DFT results

tetragonal Hf5C2N3 (space group I4/mmm), +1.2% uniaxial strain along [001]
functional: DFT-PBEsol
calculated E_gap: 0.0 eV

rhombohedral Li2TaSbO6 (space group R-3)
functional: HSE06@PBE
calculated E_gap: 4.7 eV

MoSSe (space group P63mc), +2.25% biaxial strain in the (0001) plane, other dimensions held
functional: TASK
calculated E_gap: 0.8 eV
experiment: MoSSe (P3m1): band gap = 1.96 eV (film, 1 layer, 13 K, scanning tunnelling spectroscopy)

monoclinic Sn5Si7 (space group Cm), on the lattice of Ge5Si7
functional: RPBE
calculated E_gap: 0.0 eV

LaBiSc2O6 (space group P-3m1)
functional: DFT-PBE
calculated E_gap: 1.5 eV

tetragonal YNbO4 (space group P-4m2)
functional: DFT-HSE06
calculated E_gap: 3.2 eV
experiment: YNbO4 (monoclinic fergusonite, C2/c): band gap = 4.55 eV (powder, UV-vis diffuse reflectance)

hexagonal FeSe (space group P63/mmc), -0.75% biaxial strain in the (0001) plane
functional: revTPSS
calculated E_gap: 0.0 eV

cubic K2TeBrF6 (space group Fm-3m), at 2 GPa
functional: DFT-r2SCAN
calculated E_gap: 0.0 eV

AuAgZn2 (space group Fm-3m)
functional: PBE+D3(BJ)
calculated E_gap: 0.0 eV

orthorhombic Ga4NAs3 (space group Cmmm), at 4 GPa
functional: DFT (LDA)
calculated E_gap: 0.0 eV

orthorhombic KLaTi2O6 (space group Amm2), -0.5% biaxial strain in the (001) plane
functional: DFT-HSE06
calculated E_gap: 3.4 eV

trigonal Mg2SSe (space group P3m1)
functional: HSE06@PBE
calculated E_gap: 3.7 eV

monoclinic SnGeSe4 (space group P2/m), +1.5% biaxial strain in the (100) plane
functional: PBE+D3(BJ)
calculated E_gap: 0.0 eV

CuPt-ordered In2PAs
functional: B3LYP
calculated E_gap: 1.0 eV

orthorhombic ZrHf3Si4 (space group Cmc2_1), Cmc21 order with 50% unlike pairs
functional: DFT-r2SCAN
calculated E_gap: 0.0 eV

NaLaTi2O6 (space group Pmm2), at 10 GPa
functional: DFT-PBE
calculated E_gap: 2.2 eV

orthorhombic MnCoNi6 (space group Pmm2), -1% uniaxial strain along [010]
functional: DFT-PBEsol
calculated E_gap: 0.0 eV

monoclinic Ge2Sb2Se2Te3 (space group Cm), +1.5% uniaxial strain along [100]
functional: DFT-HSE06
calculated E_gap: 0.2 eV

monoclinic HfGe2Si3N8 (space group C2), -2% biaxial strain in the (001) plane
functional: HSE06@PBE
calculated E_gap: 3.2 eV

ZrS2 (space group P-3m1), -0.5% biaxial strain in the (0001) plane
functional: PBE+D3(BJ)
calculated E_gap: 0.6 eV
experiment: unstrained ZrS2 (1T octahedral layered, P-3m1): band gap = 1.68 eV

Zn4S3Se (space group Imm2)
functional: rev-vdW-DF2
calculated E_gap: 0.0 eV

monoclinic Zr3Ti2N5 (space group C2/m)
functional: DFT-PBEsol
calculated E_gap: 0.0 eV

Ba2ZrGeO6 (space group Amm2)
functional: PBE0@PBE
calculated E_gap: 4.6 eV

Cu2CdSnS4 (space group I-42m), on the lattice of Cu2CdSnSe4
functional: DFT (LDA)
calculated E_gap: 0.0 eV
experiment: unstrained Cu2CdSnS4 (tetragonal, I-42m): band gap = 1.39 eV

β-LiAsSe2
functional: HSE06@PBE
calculated E_gap: 1.1 eV
experiment: band gap = 1.06 eV (powder)

HfSiO4 (space group Cmmm), +2.4% biaxial strain in the (001) plane
functional: GW (G0W0@PBE)
calculated E_gap: 3.5 eV
experiment: unstrained HfSiO4 (amorphous): band gap = 6.0 eV

monoclinic GaAl5P6 (space group Cm), +3% biaxial strain in the (100) plane
functional: PBE0@PBE
calculated E_gap: 2.6 eV

TiSiC2 (space group P63mc)
functional: GW (G0W0@PBE)
calculated E_gap: 1.7 eV

trigonal TiO2 (space group P3_221)
functional: DFT-HSE06
calculated E_gap: 4.9 eV
experiment: TiO2 (anatase, I41/amd): band gap = 3.2 eV (bulk)

NaCl-type LiH, +2% biaxial strain in the (001) plane
functional: GW (G0W0@PBE)
calculated E_gap: 4.6 eV

MnGeO3 ilmenite, -3.6% uniaxial strain along [0001], other dimensions held
functional: DFT-HSE06
calculated E_gap: 3.5 eV

14H-SiC (space group P3m1), +1.5% biaxial strain in the (10-10) plane
functional: DFT-r2SCAN
calculated E_gap: 2.0 eV
experiment: unstrained SiC (6H): band gap = 3.0 eV (approximate value)